Computed values

[PET-MAD-S 1.6 (machine-learned potential)] Hf4GeC2Bi (P-6m2), silicon dopant on a germanium site, 1-in-4 replacement: ΔE_sub = 0.21 eV
[GGA-PBEsol] (110)-oriented W4Mo5 surface (I4/mmm), 6.7-Å-thick slab: surface energy σ = 3.36 J/m²
[GGA-PBEsol] (110)-oriented Co5Pd surface (P4/mmm), 7.2-Å-thick slab (remark: doubtful): spin polarization near EF = -79.78 %
[LDA] ZnCd5Se3TeS2 (Pm): theoretical band gap Eg = 0.16 eV
[HSE] calcium copper oxychloride (I4/mmm): density of states N(E) averaged over approximately EF ± 0.2 eV = 0.090 states/eV per atom
[HSE] CaRh2Si2 (I4/mmm), Ga substituting for Si, 1 in 10: density of states N(E) averaged over approximately EF ± 0.4 eV = 0.251 states/eV per atom
[optB86b-vdW] (001)-oriented PdCuSn surface (I4/mmm), 20.3-Å-thick slab (remark: doubtful: it includes the strain energy of another functional's geometry): surface energy σ = 1.00 J/m²
[rMS-RPBEl] MgYCu4 (F-43m), neutral yttrium-on-magnesium antisite defect, 24 atoms/cell: density of states N(E) averaged over approximately EF ± 0.4 eV = 0.529 states/eV per atom
[SevenNet-0+D3(BJ) (machine-learned potential)] Hf2TiS4Se2 (C2/m): lowest zone-center optical phonon frequency (negative if imaginary) = 52.92 cm^-1
[GGA-PBEsol] V2Fe4Ni5Pt (I4mm): cell volume per atom = 11.4 Å^3/atom
[r²SCAN] Ba2AgO6I (R-3): unit cell dimension a = 6.035 Å, unit-cell edge length c = 14.48 Å
[HSE] Ga3P2As (C2/m), antimony dopant on an arsenic site, 1-in-6 replacement: theoretical width of the largest electronic gap close to EF = 1.126 eV, theoretical energy gap between occupied and unoccupied states = 1.126 eV
[HSE] LaAuAs (P63/mmc), (11-20) surface, 8.8 Å film: density of states N(E) averaged over approximately EF ± 0.2 eV = 0.318 states/eV per atom
[r²SCAN] Ba2MgAu6Si (R-3m) (remark: doubtful): density of states N(E) averaged over approximately EF ± 0.2 eV = 0.342 states/eV per atom
[optB88-vdW] Nb2Ru (I4/mmm), (001) surface, 14.4 Å film: density of states N(E) averaged over approximately EF ± 0.2 eV = 1.456 states/eV per atom
[GGA-PBEsol] (101)-oriented Y2ScCu3 surface (P4/mmm), 9.6-Å-thick slab: density of states N(E) averaged over approximately EF ± 0.2 eV = 0.786 states/eV per atom
[r²SCAN] (010)-oriented Fe4Co4PtNi surface (Amm2), 7.2-Å-thick slab (remark: doubtful: it includes the strain energy of another functional's geometry): surface energy σ = 2.35 J/m²
[r²SCAN] (100)-oriented AgCuHgSiS4 surface (I-4), 11.0-Å-thick slab: E_vac − EF = 5.71 eV
[LDA] NbIrCo4 (F-43m), neutral carbon in an interstitial position, vs. pure elements, 24 atoms/cell (remark: doubtful: it includes the strain energy of another functional's geometry): E_form = 0.97 eV
[GGA-PBEsol] (010)-oriented Cd2HgS2Se surface (Imm2), 8.4-Å-thick slab: E_vac − E_CBM = 4.55 eV
[GGA-PBEsol] La5Ag2In (I4/mcm), neutral native lanthanum interstitial, vs. pure elements, 32 atoms/cell: E_form = 0.82 eV
[GGA-PBEsol] HfRh2Al5 (I4/mmm), (100) surface, 10.1 Å film: surface energy σ = 2.04 J/m²
[GGA-PBEsol] Hf5Al (P-62m): cell volume per atom = 20.5 Å^3/atom
[HSE] Ag2CuAl2 (Imm2), neutral aluminum-on-copper antisite defect, 35 atoms/cell: density of states N(E) averaged over approximately EF ± 0.4 eV = 0.259 states/eV per atom
[PET-OMat-S (machine-learned potential)] NaSbS2 (C2/m): cell volume per atom = 23.3 Å^3/atom; vs experimental value: NaSbS2 (P-1): volume 23.95 Å³/atom (diffraction)
[r²SCAN] (010)-oriented RhSn4 surface (Ccce), 11.5-Å-thick slab: surface energy σ = 0.58 J/m²
[r2SCAN+D3(BJ)] Ca2HgBr6 (C2/m), 2D sheet, 3-layer: theoretical smallest direct gap = 2.527 eV
[N12] RuCuAl6 (P2/m), neutral Ru vacancy, 32-atom cell, from the pure elements: E_form = 2.13 eV
[HISS+SOC] YRhZn, (10-10)-oriented slab, around 12 Å in thickness, indices relative to the ordered structure's axes, outermost Rh exchanged for Pd: theoretical band gap Eg = 0.00 eV
[mBEEF] InAsS3, neutral arsenic-on-sulfur antisite defect (next to 2 As and 1 In) in a sheet, vs. pure elements, 20 atoms/cell (remark: doubtful: it includes the strain energy of another functional's geometry): E_form = 1.16 eV
[LAK] CaLaAgTe3 (Cmcm) (remark: doubtful: it includes the strain energy of another functional's geometry): E_f = -1.29 eV per atom
[r2SCAN+SOC] (110)-oriented Sc3AuAl2 surface (P4/mmm), 7.2-Å-thick slab: density of states N(E) averaged over approximately EF ± 0.2 eV = 0.860 states/eV per atom